DFT results

crystal	space group	functional	lattice parameter a [Å]	cell parameter along the c axis [Å]	experimental value
Fe2Ge3	P-4c2	LDA	5.418	8.777	a = 5.599, c = 8.953 Å (single crystal, 298 K, single-crystal X-ray diffraction)